Computed values

Task: estimate the HSE06@PBE result for LuTaO4 (P-4m2).
Answer: calculated lowest direct bandgap 5.033 eV

Q: What does DFT-HSE06 give for rutile GeO2 (P42/mnm)?
A: The calculated lowest direct bandgap is 3.885 eV.
As measured, it has a band gap of 4.68 eV (rutile, 10 K, optical absorption).

Task: estimate the GW (G0W0@PBEsol) result for PbGe3S4 (Pm).
Answer: calculated lowest direct bandgap 1.621 eV

Task: estimate the GFN1-xTB (tight binding) result for WMoSSe3 (P3m1) (+1% biaxial strain in the (0001) plane).
Answer: calculated lowest direct bandgap 1.409 eV

Q: What does DFT-HSE06 give for KMgAs (P4/nmm)?
A: The calculated lowest direct bandgap is 2.087 eV.

Q: What does PBEsol+D3(BJ) give for C (Fd-3m)?
A: The calculated lowest direct bandgap is 5.596 eV.
In the lab, it shows a smallest direct gap of 7.0 eV (diamond, approximate, optical spectrum threshold).

Q: What does DFT (LDA) give for ZnSnO3 (C2/m)?
A: The calculated lowest direct bandgap is 0.440 eV.
In the lab, ZnSnO3 (R-3) shows an optical gap of 3.7 eV (at an unstated temperature, by optical absorption).

Task: estimate the PBE0 result for ScGaAlN3 (P3m1).
Answer: calculated lowest direct bandgap 4.048 eV